Calculated properties

As$_2$Sb$_2$Br$_5$ClI$_6$, two-dimensional (2D) nanosheet by WC (remark: doubtful) => electron affinity 4.26 eV
CsKH$_2$F$_4$ in I422 by RPBE => computed band gap 6.48 eV
ordered Hf$_{0.5}$Ti$_{0.5}$O$_2$(001) slab in P2/c, 10.2 Å thick film by HSE06 => computed band gap 3.67 eV; vs measured: Hf0.5Ti0.5O2 (orthorhombic, Pbcn): optical gap 3.42 eV (film, annealed, indirect allowed transition, XPS Hf:Ti 0.38:0.62, optical absorption)
LaIr$_2$ in Fd-3m, neutral La vacancy, simulation box of 24 atoms by LDA (remark: doubtful: the average over energy may be far from the value at the Fermi level itself, and can even change the other way) => N(E) within ~0.4 eV of E$_F$ 0.772 states/eV per atom
corundum-type diindium trisulfide(0001) slab, 8.8 Å thick film by SevenNet-l3i5 (machine-learned potential) => surface energy 0.00 J m-2
PbTi2SnO6 in P4mm, F substituting for O (1-fold site), 16.7% F by rSCAN => net magnetic moment of the simulation cell (spin only) 1 μB, maximum spin magnetic moment on a single atom 0.768 μB
B$_3$Al$_3$P$_5$As in Pmm2 by B3LYP => computed max. energy gap near E$_F$ 2.161 eV, computed electronic gap between occupied and empty levels 2.161 eV
NaLiTaNbO$_6$ in R3 by PBEsol => enthalpy of formation -2.63 eV per atom
CdCr2Se4 in I41/amd, Pb substituting for Cr, 1 in 8 by PBE0 => net magnetic moment of the simulation cell (spin only) 20 μB, maximum spin magnetic moment on a single atom 3.253 μB
CdAl2Se4 in I41/amd by PBEsol => length of lattice vector a 7.657 Å, c-axis length 10.81 Å
α-ScHO$_2$ in Pnma by PBE => length of lattice vector a 10.37 Å, lattice parameter b 3.239 Å, c-axis length 4.816 Å, calculated density 3.200 g/cc, mean nearest-neighbor separation 1.461 Å, shortest nearest-neighbor distance 0.998 Å; vs measured: ScHO2 (orthorhombic, Cmcm): density 3020 kg/m³
CaAg in Cmcm by PBEsol => V/N 25.9 Å³ per atom; vs measured: volume 27.22 Å³/atom (diffraction)
GeSiN$_2$O in P2$_1$, Al dopant on a Si site, 1/6 substitution by MACE-MPA-0 (machine-learned potential) => substitutional energy 0.27 eV
Li$_2$HgI$_4$ in P-42m by PET-OMat-S (machine-learned potential) => enthalpy of formation -0.95 eV per atom
titanium monosilicide(100) slab in Cmmm, 9.0 Å thick film by rVV10 => electron work function 4.05 eV
CrFeNiCu(110) slab in P4mm, 6.9 Å thick film by PET-OMat-S (machine-learned potential) => surface energy 2.17 J m-2
ZnCdGe$_2$As$_4$ in I-4 by PBEsol => maximum zone-centre phonon frequency ω$_{max}$ of the modelled cell 266.8 cm^-1, energy of mixing ΔE$_{mix}$ (reference states: CdGeAs$_2$ and ZnGeAs$_2$, both in space group I-42d) 7.735 meV per atom
zinc blende cadmium(II) telluride by PW91 => maximum zone-centre phonon frequency ω$_{max}$ of the modelled cell 136.4 cm^-1
Li$_5$TlIn(11-20) slab in R3m, 6.8 Å thick film by LDA (remark: doubtful) => N(E) within ~0.2 eV of E$_F$ 0.507 states/eV per atom
barite-type KO$_4$Cl(001) slab, 7.4 Å thick film by PET-OMAD-S (machine-learned potential) => surface energy 0.10 J m-2
TaV2Nb3C6 in C2/m by PBEsol => enthalpy of formation -0.57 eV per atom
TiHf$_2$O$_6$ in C222, Ag dopant on a Hf site, 12.5% Ag-doped by LDA+U => net magnetic moment of the simulation cell (spin only) 1 μB, maximum spin magnetic moment on a single atom 0.210 μB
ordered Al$_{0.5}$Ga$_{0.5}$N(11-20) slab in P3m1, 7.9 Å thick film by PBEsol => surface energy 2.14 J m-2
RuPdZnPb in P4mm by MACE-MPA-0 (machine-learned potential) => V/N 16.9 Å³ per atom
zinc metasilicate in R32, Cu dopant on a Zn site, 1/8 substitution by PBEsol => net magnetic moment of the simulation cell (spin only) 1 μB, maximum spin magnetic moment on a single atom 0.596 μB
3C-SiC in F-43m, (110) surface, 6.2 Å film, hydrogen-capped by RPBE => computed minimum vertical band gap 2.576 eV; vs measured: bulk SiC (cubic, F-43m): smallest direct gap 6.0 eV (300 K)
ordered CdSe$_{0.25}$Te$_{0.75}$(010) slab in Cm, 4.6 Å thick film by HSE06@PBE => electron affinity 3.29 eV
NaCoOTe(11-20) slab in R3m, 6.5 Å thick film by PBEsol (remark: doubtful: the cells may differ in a second way, such as a distortion that only some of them made, so their differences needn't come from the stated change) => maximum spin magnetic moment on a single atom 1.283 μB
ordered MgAl$_{0.5}$In$_{0.5}$ in P2/m, neutral Al vacancy, 32-atom supercell, referenced to the pure elements by PBE (remark: doubtful: it includes the strain energy of another functional's geometry) => formation enthalpy 0.42 eV
CaHfIrZn(110) slab in F-43m, 4.7 Å thick film by PBE => N(E) within ~0.2 eV of E$_F$ 0.980 states/eV per atom
CaLi$_2$, slab cut parallel to the (10-10) plane, thickness ≈ 11 Å, Y substituted for the outermost Ca by PBE => electron work function 3.09 eV
TiSn$_2$Se$_6$ in C2/m, two-dimensional (2D) nanosheet, 1 layer thick by PBE+D3(BJ) => N(E) within ~0.2 eV of E$_F$ 0.252 states/eV per atom